Computed values

cubic RhNiBa2O6 (space group Fm-3m)
functional: r2SCAN+U
V/N: 12.9 A^3/atom

SrZrMoO6 (space group P21212)
functional: PBE
ΔH_f: -2.79 eV atom⁻¹

RbBSe3 (space group P21/c)
functional: HSE06
calculated minimum direct band gap: 2.62 eV

monoclinic Fe2CuKS4 (space group Pc)
functional: r²SCAN
mass per unit volume: 3.31 g/cm³
cohesive energy: 3.93 eV atom⁻¹

hexagonal Ni3ScB2 (space group P6/mmm)
functional: PBE
ΔH_f: -0.49 eV atom⁻¹

tetragonal AuTlS2 (space group P4/mbm)
functional: r²SCAN
electronic part of the relative permittivity at the r²SCAN level: 9.46

monoclinic PdCs2SbP (space group P21/m)
functional: r²SCAN
V/N: 35.9 A^3/atom

hexagonal WScC2 (space group P63/mmc)
functional: PBE
calculated E_g: 0.00 eV

cubic ZnAu2Mn (space group Fm-3m)
functional: r²SCAN
V/N: 16.0 A^3/atom

tetragonal MnBeCl4 (space group I-4)
functional: r2SCAN+U
mass per unit volume: 2.28 g/cm³
ΔE vs. competing phases: 42 meV per atom

hexagonal La3Ba2As4 (space group P63/mcm)
functional: r²SCAN
mass per unit volume: 5.77 g/cm³
cohesive energy: 4.47 eV atom⁻¹
Fermi-level density of states: 0.928 per eV per atom

tetragonal Cr2LuKO8 (space group I-4)
functional: r²SCAN
bulk modulus B: 95 GPa

LaPtAl (space group P21/c)
functional: r²SCAN
V/N: 22.4 A^3/atom

CrBO3 (space group R-3c)
functional: r²SCAN
mass per unit volume: 4.25 g/cm³
ΔE vs. competing phases: -35 meV per atom
cohesive energy: 6.16 eV atom⁻¹

RuCl2F2 (space group Pbam)
functional: r2SCAN+rVV10
net spin moment: 0.00 μ_B/atom

CsFeCrO4 (space group P63)
functional: r²SCAN
largest atomic magnetic moment: 3.52 Bohr magnetons
saturation magnetisation μ_0M_s: 0.27 T

tetragonal Li7ONS (space group I4mm)
functional: HSE06
calculated E_g: 3.18 eV

rhombohedral LaBa3As3 (space group R3c)
functional: HSEsol
calculated minimum direct band gap: 1.35 eV
mass per unit volume: 5.66 g/cm³
ΔE vs. competing phases: -12 meV per atom

hexagonal CuMn2Ba2P3 (space group P63/mmc)
functional: r²SCAN
mass per unit volume: 4.87 g/cm³
ΔE vs. competing phases: 67 meV per atom
cohesive energy: 3.99 eV atom⁻¹
Fermi-level density of states: 0.09 per eV per atom

orthorhombic PtTl2O2 (space group Ibam)
functional: r2SCAN+rVV10
mass per unit volume: 10.83 g/cm³
cohesive energy: 3.81 eV atom⁻¹

Na2SnSe3 (space group Imm2)
functional: r2SCAN+rVV10
net spin moment: 0.00 μ_B/atom

tetragonal NiFe4P (space group P4/mcc)
functional: r²SCAN
mass per unit volume: 7.41 g/cm³
ΔE vs. competing phases: 210 meV per atom
cohesive energy: 4.46 eV atom⁻¹
Fermi-level density of states: 0.83 per eV per atom

NaTlS (space group P21/m)
functional: r2SCAN+rVV10
shear modulus of elasticity: 15 GPa
E-modulus: 37 GPa

rhombohedral AlSiTe (space group R-3m)
functional: r2SCAN+rVV10
V/N: 27.1 A^3/atom

tetragonal Mo2Rb2OBr6 (space group I4/mmm)
functional: r2SCAN+U+rVV10
mass per unit volume: 4.12 g/cm³

rhombohedral LiOCN (space group R3m), compare: mixture
functional: LDA against the same mixture
ΔE_LDA vs. competing-phase mixture: 124 meV per atom

orthorhombic AgKS (space group Pnma)
functional: PBE
mass per unit volume: 2.99 g/cm³
ΔE vs. competing phases: -75 meV per atom
cohesive energy: 2.88 eV atom⁻¹

hexagonal GaTc2U (space group P63/mmc)
functional: PBE
V/N: 18.8 A^3/atom

orthorhombic MnCu2O4 (space group Imma), compare: mixture
functional: PBE
PBE band gap: 0.00 eV

tetragonal Pd5Mn2Ge (space group P4/mmm)
functional: PBE
net spin moment: 0.00 μ_B/atom

Bi3O4Cl (space group P4/mmm)
functional: r2SCAN+rVV10
V/N: 17.2 A^3/atom
measured: Bi3O4Cl (C2/c): volume = 18.66 Å³/atom (293 K, diffraction)

YSc6Rh2 (space group C2/c)
functional: PBE
net spin moment: 0.05 μ_B/atom